Computed values

* Y₄Hf₃Ge₃O₁₈ [Cm, #8]: PBEsol volume per atom 12.4 Å3/atom
* In₃AlSb₃P [P3m1, #156]: PET-OMAD-S (machine-learned potential) volume per atom 30.7 Å3/atom
* V₂Cu₃Pd₃ [Fmmm, #69]: HSE06 volume per atom 14.3 Å3/atom
* TaNb₂Si₆ [C222, #21]: PET-MAD-S 1.6 (machine-learned potential) volume per atom 14.4 Å3/atom
* InNiGaF₆ [P312, #149]: HSE06 volume per atom 16.2 Å3/atom
* Sr₂CaSnO [P4/mmm, #123]: r2SCAN volume per atom 25.8 Å3/atom
* InAlSe₃ [Cmc2₁, #36]: r2SCAN+D3(BJ) volume per atom 25.6 Å3/atom
* SrAuGa6 [P4/mmm]: MACE-MPA-0 (machine-learned potential) volume per atom 21.1 Å3/atom
* YAgMo₂O₈ [P-3m1, #164]: PBEsol volume per atom 16.5 Å3/atom
* LaYO₂Te [I4mm, #107]: r2SCAN volume per atom 20.8 Å3/atom
* AgGaTe₂ [I-42d, #122]: PBEsol volume per atom 29.8 Å3/atom [experiment: volume = 29.51 Å³/atom (diffraction)]
* face-centered cubic Co: EAM (force field) volume per atom 11.3 Å3/atom [experiment: volume = 11.13 Å³/atom (diffraction)]
* C₁₄H₁₆P₂S₆ [P-1, #2], P = 4 GPa: r2SCAN+D3(BJ) volume per atom 9.7 Å3/atom
* Li₈Cu [I4/mmm, #139], biaxial ε_∥ = +2%, (100) plane: PET-OMat-S (machine-learned potential) volume per atom 17.9 Å3/atom
* Pb₄CdSe₅ [Immm, #71]: HSE06 volume per atom 28.1 Å3/atom
* Na₂Ga₂GeSn [P-6m2, #187]: r2SCAN volume per atom 21.0 Å3/atom